When Cr2NiO6Sn [R3] (under biaxial strain of -0.75% in the (11-20) plane) is calculated with rigid-ion Morse (force field), the energy relative to the unstrained cell is 1.318 meV/atom and the mean in-plane stress, positive in tension is -2.709 GPa.
When Ag2CuIn2Pt [P3m1] is calculated with r²SCAN, the density is 11.21 g/cm³, the mean distance to the nearest neighbour is 2.757 Å, the lattice constant a is 4.610 Å, the lattice constant c is 5.669 Å and the mean distance from the Pt site to its 14 nearest neighbours is 3.022 Å.
When C14H8Fe2N6O4S4 [P-1] (at 4 GPa) is calculated with DD-RSH-CAM, the net moment is 0.1 μB per atom.
When AgAlCd2Se4 [Cm] (+3% strain along the [100] axis, no transverse cell relaxation) is calculated with HSE06, the mean distance to the nearest neighbour is 2.518 Å, the shortest distance from Cd to its first shell of neighbours is 2.591 Å and the longest distance from Cd to its first shell of neighbours is 2.796 Å.
When Ag3BaMg2 [P4/mmm] is calculated with GGA-PBEsol, the shear modulus (Hill average) is 20.09 GPa, the Young's modulus (Hill average) is 53.10 GPa, the elastic constant C11 is 54.96 GPa, the elastic constant C12 is 39.60 GPa, the elastic constant C13 is 46.16 GPa and the elastic constant C33 is 91.77 GPa.
When AgBaSi6 [P4/mmm] (at the lattice parameters of BaAgGa6) is calculated with LDA, the density of states within about 0.2 eV of the Fermi level is 0.444 states/eV per atom.
We ran HSE06 on AuFeGa2Rh4 [P4/mmm] (under biaxial strain of +3% in the (001) plane) and found that its net moment is 0.7 μB per atom.
We ran TM on ordered Mg0.25Hg0.75Se [Pc] (remark: doubtful: it includes the strain energy of another functional's geometry) and found that its energy relative to the I-42m order is -0.686 meV/atom.
We ran GGA-PBEsol on AsF3Ge3O4 [R3] and found that its volume is 17 Å³ per atom.
When MnP-type PRu (pressurized to 8 GPa) is calculated with r²SCAN, the density of states within about 0.2 eV of the Fermi level is 0.497 states/eV per atom.
We ran r²SCAN on CuNbO3 [P21/c] and found that its lattice constant a is 5.641 Å, its lattice constant b is 5.126 Å, its lattice constant c is 7.689 Å, its density is 6.134 g/cm³, its mean distance to the nearest neighbour is 1.920 Å and its β of the conventional cell is 95.33 °.
We ran r²SCAN+rVV10 on Ga2Te5 [Cmc21] and found that its volume is 32 Å³ per atom.
We ran rev-vdW-DF2 on W2V2S5Te3 [Pm] (-2.25% biaxial strain in the (100) plane, other dimensions held) and found that its density of states within about 0.4 eV of the Fermi level is 0.581 states/eV per atom, its energy relative to the unstrained cell is 7.866 meV/atom and its mean in-plane stress, positive in tension is -2.740 GPa.
We ran rev-vdW-DF2 on stibnite-type Bi2S3 and found that its volume is 25 Å³ per atom. When it is measured, the volume is 24.91 Å³/atom (diffraction).
We ran HSE12 on B4MgSi [P6/mmm] (at the lattice parameters of MgAlB4) and found that its density of states within about 0.2 eV of the Fermi level is 0.111 states/eV per atom.
We ran LDA+SOC on BiNiO3 [Pm-3m] and found that its density of states within about 0.2 eV of the Fermi level is 0.463 states/eV per atom.
When MgSn3C4N8 [R-3m] is calculated with BEEF-vdW, the mean electron mass is 0.62 electron masses.
When Co2FeZn [Fm-3m] is calculated with BEEF-vdW, the lowest optical phonon at the zone centre (negative if imaginary) is 207.6 cm⁻¹.
We ran PBEsol+U+SOC on Mg5STe5Zn [P3m1] and found that its calculated smallest direct gap is 1.214 eV.
When Cl6In2RbTi [R3] (under biaxial strain of -1.5% in the (0001) plane) is calculated with AM05, the calculated band gap is 0.0 eV.
When CrI6Mn2 [C2/m] is calculated with B1WC, the net moment is 1.6 μB per atom.
We ran WC on ordered Cd0.6Hg0.4Se [Imm2] (remark: doubtful: it includes the strain energy of another functional's geometry) and found that its energy of formation is -0.4 eV per atom.
When A15 W is calculated with HSE06, the density of states within about 0.2 eV of the Fermi level is 0.216 states/eV per atom, the shear modulus (Hill average) is 155.3 GPa, the Young's modulus (Hill average) is 401.8 GPa, the elastic constant C11 is 663.3 GPa, the elastic constant C12 is 154.2 GPa and the elastic constant C44 is 110.3 GPa. Experiment gives W (Im-3m) a shear modulus of 150 GPa (soft) and a Young's modulus of 411 GPa (fiber).
When Ag2Cl3Li [Fmmm] is calculated with DD-RSH-CAM, the onset of strong absorption (10 per μm) is 6.270 eV, the reflectance at 589 nm is 8.844 %, the refractive index at 589 nm is 1.847, the extinction coefficient at 589 nm is 0.000, the refractive index at 193 nm is 2.454 and the extinction coefficient at 193 nm is 0.284.
When AgAuV6 [Pm-3] is calculated with GGA-PBEsol, the density of states within about 0.2 eV of the Fermi level is 1.715 states/eV per atom.
When Au3In4Sn [P4mm] (at the lattice parameters of Cu3In4Sn) is calculated with rSCAN, the calculated band gap is 0.0 eV.
When ordered Mg0.25Hg0.75Se0.75Te0.25 [P3m1] is calculated with GGA-PBEsol, the bulk modulus is 47 GPa.
We ran TM on Hf4Te5S3 [Cm] (remark: doubtful: it includes the strain energy of another functional's geometry) and found that its energy of formation is -1.1 eV per atom.
When BeCdHgSe3 [P3m1] (under biaxial strain of +0.5% in the (0001) plane) is calculated with MVS, the hole mass (harmonic mean over directions) is 0.379 m_e.
We ran TASK on S2SeY2 [Immm] and found that its hole mass (harmonic mean over directions) is 0.751 m_e.
When CoSiTi [Pnma] (-2% [100] uniaxial strain) is calculated with r²SCAN, the reflectance at 589 nm is 55.36 %, the refractive index at 589 nm is 3.666, the extinction coefficient at 589 nm is 3.328, the refractive index at 193 nm is 1.698 and the extinction coefficient at 193 nm is 1.898.
We ran r²SCAN+D4 on C10H8N2S2 [P21/c] (pressurized to 0.5 GPa) and found that its volume is 10 Å³ per atom. In the lab, C10H8N2S2 (P21/c) at ambient pressure shows a volume of 10.94 Å³/atom (153 K, diffraction).